Simulation summary

Compound  Space group  Case  Method  Remark  Result  measured
RuCoAl4  R-3m  Ge substituting for Al (4-fold site), 25% Ge  LDA (VWN)  -  mean density of states in a window of roughly ±0.4 eV centred on EF 0.518 states/eV per atom  -
β-Si₃N₄ (0001)  -  4.4 Å film  PBEsol  -  E_vac − E_CBM 4.7 eV  Si3N4 (amorphous): electron affinity = 2 eV
cubic antiperovskite Ca₃GeO  -  -  PBE  -  volume 21 Å3/atom  volume = 21.14 Å³/atom (diffraction)
ordered ZnSe₀.₅Te₀.₅ (112̄0)  No. 156  8.2 Å film  WC  -  E_vac − E_CBM 3.5 eV  -
body-centered tetragonal ZnO (100)  -  5.5 Å film  WC  doubtful: it includes the strain energy of another functional's geometry  surface formation energy 0.8 J m⁻²  -
MnP-type WP (100)  No. 62  8.6 Å film  SevenNet-0 (machine-learned potential)  -  surface formation energy 1.7 J m⁻²  -
fluorite-type SrCl2  Fm-3m  neutral Cl vacancy, 24-atom cell  PBE+D3  -  computed largest gap near EF 4.330 eV; computed energy separation between the highest filled and lowest empty states 0.000 eV  undoped SrCl2 (Fm-3m): band gap = 7.5 eV (Cl K and L2)
K1 O2 Sb1 (001)  No. 15  11.5 Å film  HSE06  -  computed minimum vertical band gap 2.864 eV  -
ordered GeS₁.₄Se₀.₆  No. 156  substitutional tellurium impurity at the selenium site (Te_{Se}) (site 2 of 3), 1 in 12  MACE-MPA-0 (machine-learned potential)  doubtful: it includes the strain energy of another functional's geometry  substitution energy 0.3 eV  -
Al1 Sb1 (100)  No. 63  10.9 Å film  PBEsol  -  vacuum work function 4.5 eV  Al1 Sb1 (zincblende, F-43m): work function = 4.86 eV
C6 Hf2 Si3 Ti1  No. 8  -  PBEsol  doubtful: it includes the strain energy of another functional's geometry  ΔH_mix relative to HfSiC₂ (R3m) and TiSiC₂ (R3m) -3.228 meV/atom  -
B1 BaS  -  -  MACE-MPA-0 (machine-learned potential)  -  volume 34 Å3/atom  volume = 32.58 Å³/atom (diffraction)
MgGe2O5  P-1  -  PBE  -  effective mass of electrons 0.29 m0  -
Al1 As1 Ga2 Sb2  No. 156  substitutional silicon impurity at the aluminum site (Si_{Al}), 1 in 4  PBEsol  doubtful  substitution energy 1.0 eV  -
Ag1 Cu1 In2 S4  No. 115  neutral missing indium atom (v_{In}), 32-atom cell, from the pure elements  LDA  doubtful: it includes the strain energy of another functional's geometry  formation energy 3.7 eV  -
C1 Ge1 Pb1 Si1  No. 24  -  MACE-MPA-0 (machine-learned potential)  -  formation energy 0.5 eV per atom  -
N3 Nb2 Ta1  No. 38  -  rev-vdW-DF2  doubtful  mean density of states in a window of roughly ±0.2 eV centred on EF 0.077 states/eV per atom  -
C49 TiSi2  Cmcm  (001) surface, 8.9 Å film  PBEsol  -  mean density of states in a window of roughly ±0.2 eV centred on EF 0.361 states/eV per atom  -
Br2 Pb1  No. 64  two-dimensional crystal, 3 layers  r2SCAN  -  E_vac − E_CBM 4.2 eV  -
Ta1 W6 (001)  No. 12  7.0 Å film  SevenNet-0 (machine-learned potential)  -  surface formation energy 4.2 J m⁻²  -
Al3 As1 In3 P3 Sb2 (101̄0)  No. 157  12.6 Å film  LDA  -  ionization potential 4.8 eV  -
Cd1 S1 Se1 Zn1  No. 160  -  PBEsol  -  volume 23 Å3/atom  -
ordered In₀.₅Ga₀.₅N (110)  No. 122  6.8 Å film  PBE  -  mean nearest-neighbour (NN) spacing 1.966 angstrom; film thickness (nucleus to nucleus) 5.435 angstrom; smallest interatomic separation 1.870 angstrom  -
Co1 Fe1 Ni1 Pt1  No. 47  substitutional gold impurity at the platinum site (Au_{Pt}), under -1% of biaxial strain in the (001) plane ({001} on the underlying tetragonal axes), 25% Au  LDA  -  mean density of states in a window of roughly ±0.4 eV centred on EF 0.905 states/eV per atom; DOS spin polarization near EF -49.91 %; total magnetic moment per cell 21.67 μ_B; largest single-site spin moment (m_max) 2.885 μ_B  -